First-principles data

1. EuAl2Ga2 in I4/mmm: DFT-PBEsol (remark: doubtful: it includes the strain energy of another functional's geometry) alloy formation enthalpy from the I4/mmm parent compounds EuGa4 and EuAl4 -75.72 meV/atom
2. HfZr (10-10) in R-3m, film thickness 5.4 Å: DFT-PBE work function Φ 3.3 eV
3. PdTe2 in P-3m1, (10-10) surface, 17.7 Å film: WC (remark: doubtful: it includes the strain energy of another functional's geometry) surface energy γ 0.7 J m⁻²
4. SiTi2Zn (110) in Pmmm, film thickness 9.0 Å: PET-OMat-S (machine-learned potential) surface energy γ 1.6 J m⁻²
5. SnGeSb4Te8 in C2/m: rev-vdW-DF2 V/N 32 Å³ per atom
6. GaInSe2 in Pmn21: DFT (LDA) (remark: doubtful: it includes the strain energy of another functional's geometry) E_f -0.5 eV per atom
7. AgAlCuNi (110) in P4mm, film thickness 8.2 Å: DFT-PBEsol (remark: doubtful) electronic density of states near the Fermi level (within about 0.2 eV) 0.491 states/eV per atom
8. Bi2MnTe4 in R-3m, ultrathin sheet, thickness of 2 layers: r2SCAN+D3(BJ) maximum local spin moment 4.379 Bohr magnetons
9. C54 Si2Ti in Fddd: optB88-vdW electronic density of states near the Fermi level (within about 0.2 eV) 0.372 states/eV per atom
10. ZrTiO4 in Pmn21: HSE03 calculated E_gap 4.7 eV [measured: ZrTiO4 (alloy, Pbcn): band gap = 3.65 eV (diffuse reflectance at room temperature)]
11. AlAsInP in R3m, neutral As self-interstitial (As_i), 32 atoms per supercell: DFT-r2SCAN (remark: doubtful) M_tot per cell 0.111 Bohr magnetons, maximum local spin moment 0.024 Bohr magnetons
12. AlBi2Ga in P3m1, neutral Al monovacancy (V_Al), 36-atom cell, chemical potentials of the pure elements: DFT-r2SCAN energy of formation 1.3 eV
13. MgNi2Ga in Fm-3m, (110) surface, 8.3 Å film: DFT (LDA) (remark: doubtful: it includes the strain energy of another functional's geometry) surface energy γ 1.5 J m⁻²
14. InP, (110) film, about 13 Å thick, with N for the outermost P: HSE06@PBE (remark: doubtful: the gap is so narrow that the bands may be crossed or inverted) calculated Eg (direct) 0.102 eV
15. hexagonal close-packed Y (10-10), film thickness 9.3 Å: DFT-PBEsol surface energy γ 1.1 J m⁻²
16. AgAuF4 in I4/mcm, Zn substituting for Ag, 1 in 4: DFT (LDA) (remark: doubtful) ΔE_sub -2.0 eV